First-principles data

According to r2SCAN, TlRbF2 (Fd-3m, No. 227) has a total magnetic moment per atom of 0.00 Bohr magnetons per atom.
At the r²SCAN+rVV10 level, RbGe3AsS5 (Cc) shows a calculated density of 3.60 g cm⁻³ and a crystal binding energy relative to isolated atoms of 3.70 eV per atom.
At the r²SCAN+rVV10 level, Bi2AgRbSe4 (R-3m, No. 166) shows a heat of formation of -0.62 eV per atom.
According to r2SCAN, ScCaNaO3 (C2, No. 5) has a total magnetic moment per atom of 0.00 Bohr magnetons per atom.
At the r2SCAN level, VMnLiF6 (P42nm, No. 102) shows a maximum local moment m_max of 4.20 μB, a saturation magnetisation μ_0M_s of 0.00 T and a ferromagnetic stabilization energy relative to the lowest competing magnetic order of -28 meV per magnetic atom.
According to r²SCAN+rVV10, MnK6Te4 (P63mc, No. 186) has a volume of 38.8 Å^3/atom. As measured, it has a volume of 39.30 Å³/atom (diffraction).
At the HSE06 level, VMgO4H2 (P21/c, No. 14) shows a calculated VBM–CBM gap of 2.58 eV.
At the r²SCAN+U level, gamma-FeO2H (Cmc21, No. 36) shows a current spin polarization along the optimal direction of 0.0 %, a max. AM spin splitting of 0.00 eV, an average altermagnetic spin splitting of 0.000 eV and an E(lowest non-altermagnetic order) − E(lowest altermagnetic order) of -96.1 meV per magnetic atom.